Calculated properties

Mo4SeTe7 (#156) was studied in GGA-PBE, where its calculated direct gap E_g,dir equals 0.635 eV. In experiments on NdOBr (P4/nmm), the volume is 20.49 Å³/atom (diffraction). Within MACE-MPA-0 (machine-learned potential), NdOBr (#67) is found to have a volume per atom of 20.8 Å³/atom. InGa2AlAs4 (Cm) (-1.5% uniaxial strain along [001]) was studied in DFT-LDA, where its first-shell As bond distance (max.) equals 2.599 Å and its average Poisson strain equals 0.405 %. Within DFT-LDA, the sodium lithium hydride NaLi3H4 (#47) (+1.5% (100) biaxial strain) is found to have a conduction-band effective mass of 0.35 m₀.